First-principles data

When NiAgCu2 (#119) is calculated with PBEsol, the average DOS within approximately ±0.2 eV of the Fermi level is 0.480 states/eV per atom, the mean Fermi velocity ⟨vF⟩ is 5.734 10⁵ m/s, the isotropic shear modulus μ (Hill approximation) is 50.07 GPa, the Hill-averaged Young's modulus is 136.4 GPa, the elastic stiffness coefficient c11 is 197.6 GPa and the elastic stiffness coefficient c12 is 149.2 GPa.
We ran HSE06 on Al3B2As5 (#44) (+1.5% biaxial strain in the (100) plane) (remark: without LO-TO splitting) and found that its maximum zone-center phonon frequency (no LO-TO splitting) is 601 cm-1.
When AuSiAs (R3m) (-3% uniaxial strain along [11-20]) is calculated with r²SCAN (remark: without LO-TO splitting), the maximum zone-center phonon frequency (no LO-TO splitting) is 491 cm-1.
In experiments on SrAl4O7 (C2/c), the optical gap is 5.11 eV (powder, doped with 15% Dy3+, combustion synthesis, UV absorption). When SrAl4O7 (C2/c) is calculated with r2SCAN+D4, the computed lowest direct band-gap energy E_dir is 4.476 eV.
We ran PET-OMAD-S (machine-learned potential) on In2Ga2BAs5 (#119) (+4.5% uniaxial strain along [110]) (remark: without LO-TO splitting) and found that its maximum zone-center phonon frequency (no LO-TO splitting) is 514 cm-1.
We ran TPSS on Cu3Au-type VIr3 and found that its average DOS within approximately ±0.2 eV of the Fermi level is 0.518 states/eV per atom and its mean Fermi velocity ⟨vF⟩ is 4.893 10⁵ m/s.
When CuF3 (#12) is calculated with LDA, the atomic volume is 11.4 Å^3/atom.
We ran HSE06 on LiSrP (#187) (-1.2% biaxial strain in the (11-20) plane) and found that its computed Eg is 1.44 eV.
We ran r2SCAN+D3(BJ) on SrZnAgSn2 (#119) and found that its formation energy per atom is -0.40 eV per atom.
Experimentally, BaIn2O4 (monoclinic, P21/c) has a band gap of 2.8 eV (powder, diffuse reflectance). When BaIn2O4 (#11) is calculated with HISS+SOC, the computed Eg is 4.74 eV.
We ran r²SCAN on ZrV4W (#216) (at 9 GPa) (remark: without LO-TO splitting) and found that its maximum zone-center phonon frequency (no LO-TO splitting) is 367 cm-1.
We ran HSE06 on In3Al2As5 (#160) (at 1 GPa) and found that its computed lowest direct band-gap energy E_dir is 1.101 eV.
We ran PBEsol on CaCdZn2S4 (#38) (+1.5% uniaxial strain along [100]) (remark: without LO-TO splitting) and found that its maximum zone-center phonon frequency (no LO-TO splitting) is 318 cm-1.
When IrIn2 (#12) is calculated with PBEsol (remark: without LO-TO splitting), the maximum zone-center phonon frequency (no LO-TO splitting) is 189 cm-1.
When chalcopyrite MgGeP2 (-1% biaxial strain in the (100) plane) is calculated with r²SCAN (remark: without LO-TO splitting), the maximum zone-center phonon frequency (no LO-TO splitting) is 394 cm-1.
When TaTiCN (#44) is calculated with LDA+SOC, the average DOS within approximately ±0.2 eV of the Fermi level is 0.608 states/eV per atom and the mean Fermi velocity ⟨vF⟩ is 2.285 10⁵ m/s.
When Ca2SnO4 (#55) (+3% biaxial strain in the (001) plane, other dimensions held) is calculated with HSE06 (remark: without LO-TO splitting), the maximum zone-center phonon frequency (no LO-TO splitting) is 599 cm-1.
We ran HSE06 on Au2CdSiS3Te (#8) and found that its atomic volume is 24.5 Å^3/atom.
We ran HSE06+D3(BJ) on NbTiS3Te (#156) and found that its computed Eg is 0.00 eV.
When Zn2Sc6O (#225) is calculated with PBEsol+U (remark: without LO-TO splitting), the maximum zone-center phonon frequency (no LO-TO splitting) is 455 cm-1.
When AlHfZn (I4mm) is calculated with PBEsol, the (ρλ)_avg over directions is 11.58 10⁻¹⁶ Ω m², the basal-plane resistivity scaling figure of merit (ρ0λ) is 9.280 10⁻¹⁶ Ω m², the ρ0 × λ (∥ c) is 23.00 10⁻¹⁶ Ω m², the Poisson's ratio (Hill) is 0.317, the aggregate compressional wave velocity VP is 4.358 km s⁻¹ and the aggregate shear-wave velocity VS is 2.255 km s⁻¹.
We ran PBEsol on Ti4V2C3 (#157) (remark: doubtful: the cell is unstable against strain in DFT) and found that its elastic stiffness coefficient c11 is 376.9 GPa, its elastic stiffness coefficient c12 is 71.08 GPa, its elastic stiffness coefficient c13 is 65.58 GPa, its elastic stiffness coefficient c33 is 311.7 GPa and its elastic stiffness coefficient c44 is -41.13 GPa.
We ran r²SCAN on Mg3BeSTe3 (#160) and found that its static dielectric constant is 7.9.
We ran r²SCAN on Cs2NaTa3O9 (#164) and found that its average ε∞ is 5.374, its isotropically averaged refractive index n(λ → ∞) is 2.318 and its birefringence (ne − no) is -0.007.
We ran MACE-MPA-0 (machine-learned potential) on Mg7S5SeTe (#160) and found that its elastic stiffness coefficient c44 is 41.37 GPa, its Poisson's ratio (Hill) is 0.246, its aggregate compressional wave velocity VP is 6.034 km s⁻¹, its aggregate shear-wave velocity VS is 3.503 km s⁻¹ and its Debye temperature derived from elastic moduli is 431.5 K.
We ran HSE06 on CaCdSn2O6 (#44) and found that its computed Eg is 3.16 eV.
When hexagonal WSi2 (-0.5% uniaxial strain along [1-100]) is calculated with sX-LDA, the computed lowest direct band-gap energy E_dir is 0.943 eV.
When LaNiGa (C2/m) is calculated with r2SCAN+rVV10, the formation energy per atom is -0.54 eV per atom.
When Al4C2SSe (#82) is calculated with GW (G0W0@r2SCAN), the computed lowest direct band-gap energy E_dir is 2.466 eV.
When HfMoS3Te (#156) (at 2 GPa) is calculated with r2SCAN+D3(BJ), the volumetric strain is -4.324 %.
When Zr3SiSe (Cmcm) is calculated with MACE-MPA-0 (machine-learned potential), the isotropic shear modulus μ (Hill approximation) is 51.96 GPa, the Hill-averaged Young's modulus is 135.0 GPa, the Poisson's ratio (Hill) is 0.299, the aggregate compressional wave velocity VP is 5.418 km s⁻¹, the aggregate shear-wave velocity VS is 2.902 km s⁻¹ and the Debye temperature derived from elastic moduli is 352.6 K.
We ran r²SCAN on Cu2ZrP2 (#164) and found that its average DOS within approximately ±0.2 eV of the Fermi level is 0.124 states/eV per atom.